BaMg2PdPt [#107] by PBEsol => ω_log 10.9 meV, λ⟨ω²⟩ 54 meV²
RbNaNiF6 [#216] by r2SCAN+U => heat of formation -2.32 eV per atom
Bi4Te2O9Br2 [#99] by r²SCAN => electronic dielectric constant 6.04
Co2Pd2Be3Al [#123] by r²SCAN => maximum magnetic moment on an individual atom 0.57 Bohr magnetons, magnetization 0.00 T, unsigned degree of spin polarisation at E_F 0.0 %, energy of the lowest non-ferromagnetic order relative to the ferromagnetic state -9 meV per magnetic atom
alpha-HIO3 by r2SCAN+D4 => heat of formation -0.51 eV per atom; vs expt.: formation enthalpy = -56.77 kcal/mol (298 K)
MoF3 [#167] by r²SCAN => volume 14.1 Å³/atom; vs expt.: volume = 14.10 Å³/atom (diffraction)
TlGa(BO3)2 [#148] by r²SCAN => volume 9.9 Å³/atom
LaPt2B [#180] by r2SCAN+rVV10 => ħω_p (max) 3.29 eV, ratio of the largest to the intermediate principal plasma frequency 1.3
CaMgIn6 [#225] by r2SCAN, for the best-conducting or the mean polarisation => energy of the lowest-lying plasmon mode for the most conducting or the mean polarization 11.53 eV
Tl5S2I [#140] by r2SCAN+rVV10 => conduction-band density of states effective mass 0.31 m_0, minimum directional electron effective mass 0.18 m_0, heaviest principal electron mass 0.33 m_0, energy separation to the next conduction band at the CBM 0.18 eV, density of states effective mass of holes m_dh 0.93 m_0, hole effective mass in the lightest direction 0.38 m_0
cubic TaC by r²SCAN => heat of formation -0.69 eV per atom; vs expt.: formation enthalpy = -0.7467 eV/atom (298 K)
Ti2FeC [#107] by PBE => heat of formation -0.57 eV per atom
RbBr3 [#166] by r2SCAN with independent particles and HSE06's gap, where absorption reaches 1 per μm (remark: by direct transitions alone, 0.27 eV above the indirect gap) => optical absorption edge taken at α = 1 μm⁻¹ 3.34 eV
Na2(BF4)(BH4) [P-42m] by r²SCAN => density ρ 1.87 g/cm^3, energy relative to competing phases 26 meV atom⁻¹, cohesive energy per atom 4.04 eV per atom
Li3Pd2H5 [Immm] by r²SCAN => logarithmic average phonon frequency ω_log in r2SCAN 44.9 meV, London magnetic penetration depth of the defect-free crystal from r2SCAN 47 nm, coherence length ξ of the defect-free superconductor calculated with the r2SCAN functional 74 nm, r2SCAN superconducting gap anisotropy on the Fermi surface 103 %, λ⟨ω²⟩ (r2SCAN) 3506 meV², B_c(0 K) 72 mT
InGa2Se3 [Cm] by r2SCAN, averaged at 300 K => avg. m_h* 0.49 m_0
Sr4Pt3 [P4/mmm] by r²SCAN => photon-energy span of the hyperbolic band 0.00 eV, C* 14, L* 78, CIE a* 5, CIELAB yellow-blue coordinate b* 13, plasma energy (minimum over polarisation directions) 1.70 eV
Tl2PoO3 [#62] by r2SCAN+rVV10 => magnetization M 0.00 μ_B/atom
Li2SiAs2 [#122] by r2SCAN+rVV10 => density ρ 3.27 g/cm^3, cohesive energy per atom 3.33 eV per atom
cubic perovskite CsCaH3 by r2SCAN+rVV10 => density ρ 3.05 g/cm^3, energy relative to competing phases 5 meV atom⁻¹, cohesive energy per atom 2.54 eV per atom
Li2TbTl [#225], temperature: 300, doping: 20 by a constant relaxation time in PBEsol with spin-orbit coupling => S (n-type, 10²⁰ cm⁻³, 300 K, constant τ) -20 μV K⁻¹, Seebeck coefficient at room temperature and a hole concentration of 10²⁰ cm⁻³ in the constant relaxation time approximation -19 μV K⁻¹
Li2BiCo3O8 [R-3m] by r2SCAN+U => volume 10.1 Å³/atom
LiMoO3 [#44] by PBEsol => magnetization M 0.00 μ_B/atom
Rb3TaO4 [#160] by r²SCAN => magnetization M 0.00 μ_B/atom
KNaTi2O5 [#8] by r²SCAN => volume 14.8 Å³/atom
WOCl4 [#75] by an independent-particle absorption spectrum (r2SCAN+D4, shifted to HSE06's gap) (remark: on HSE06's gap) => ν_d 5.7
BrCl3 [R-3] by r2SCAN+rVV10 => magnetization M 0.00 μ_B/atom
W2O5Cl2 [Fmm2] by HSE06 => computed smallest direct band-gap energy E_g,dir 3.38 eV
AlB2-type ThAl2 by r2SCAN+rVV10 => heat of formation -0.49 eV per atom; vs expt.: formation enthalpy = -140 kJ/mol (298 K, direct synthesis calorimetry)
BiNbO4 [#63] by r²SCAN => computed band-gap energy 2.23 eV; vs expt.: BiNbO4 (phase not stated): band gap = 2.6 eV
YBi2O3 [#164] by r2SCAN+rVV10 => computed band-gap energy 0.00 eV
NaTlB2S6 [#1] by DD-r2SCANH with spin-orbit coupling => computed band-gap energy 3.38 eV